Within GGA-PBEsol, Sc₄CoZnAl₂ in R3̄m, #166 is found to have an average volume per atom of 17.7 A^3/atom.

Sc3SiS2 in Immm was studied in r²SCAN, where its average volume per atom equals 18.7 A^3/atom.

Within optB88-vdW, CaYSe2 in P4/mmm is found to have an average volume per atom of 24.8 A^3/atom.

Cd₂SiGeN₄ in P222₁, #17 (2 + 2 superlattice) was studied in LAK, where its average volume per atom equals 12.9 A^3/atom.

Cs₂NiRhS₄ in P2/m, #10 (3 + 3 superlattice) was studied in HISS, where its average volume per atom equals 22.2 A^3/atom.

ScAlTe2 in P-3m1 (4 + 4 superlattice) was studied in r²SCAN+D3(BJ)-ATM, where its average volume per atom equals 25.4 A^3/atom.

Within r²SCAN+D3(BJ), HfTiV6 in P4mm (1 + 1 superlattice) is found to have an average volume per atom of 14.5 A^3/atom.

TiFeIrAl in F-43m was studied in rMS-RPBEl, where its average volume per atom equals 13.2 A^3/atom.

Within PET-OMat-S (machine-learned potential), A15 Cr₃Si is found to have an average volume per atom of 11.5 A^3/atom. Experiment gives Cr3Si (Pm-3n) a volume of 11.81 Å³/atom (diffraction).

TiCu3 in Pmmn was studied in PET-MAD-S 1.6 (machine-learned potential), where its average volume per atom equals 12.6 A^3/atom.

Hf2AgN in P63/mmc was studied in r²SCAN+SOC, where its average volume per atom equals 16.0 A^3/atom.

HfRhPdAg in Pmmm, #47 was studied in GGA-PBEsol, where its average volume per atom equals 15.7 A^3/atom.

Within PET-OMAD-S (machine-learned potential), K2AlInSb2 in P2/m (2 + 2 superlattice) is found to have an average volume per atom of 33.8 A^3/atom.

W3Au in Pm-3n was studied in PET-OMAD-S (machine-learned potential), where its average volume per atom equals 15.8 A^3/atom.

Within BEEF-vdW, Cr in Im3̄m, #229 is found to have an average volume per atom of 11.6 A^3/atom. Experiment gives it a volume of 11.99 Å³/atom (diffraction).

Within MACE-MPA-0 (machine-learned potential), cubic Laves phase YAl₂ is found to have an average volume per atom of 20.4 A^3/atom.

Within HSE, Pd₂AgGa in P4/mmm, #123 is found to have an average volume per atom of 15.3 A^3/atom.

cubic BaPbO3 in Pm-3m was studied in r²SCAN, where its average volume per atom equals 15.8 A^3/atom. Measurements on BaPbO3 (C2/m) find a volume of 15.47 Å³/atom (diffraction).

IrPtAl₂ in R3̄m, #166 (4 + 4 superlattice) was studied in PET-MAD-S 1.6 (machine-learned potential), where its average volume per atom equals 14.0 A^3/atom.

alpha-VIr in Cmmm, #65 was studied in r²SCAN, where its average volume per atom equals 13.6 A^3/atom. As measured, VIr (Cmmm) has a volume of 13.67 Å³/atom (diffraction).

YLuH2ClI3 in P3m1 (1 + 1 superlattice) was studied in MACE-MPA-0+D3(BJ) (machine-learned potential), where its average volume per atom equals 23.8 A^3/atom.

Within SevenNet-l3i5 (machine-learned potential), TiCo₂P₂ in P3̄m1, #164 is found to have an average volume per atom of 13.2 A^3/atom.

Ti₄ZnRh in P4/mmm, #123 (1 + 1 superlattice) was studied in GGA-PBEsol, where its average volume per atom equals 15.2 A^3/atom.

HfVNi₂Ge₂ in Pmm2, #25 (1 + 1 superlattice) was studied in GGA-PBEsol, where its average volume per atom equals 13.9 A^3/atom.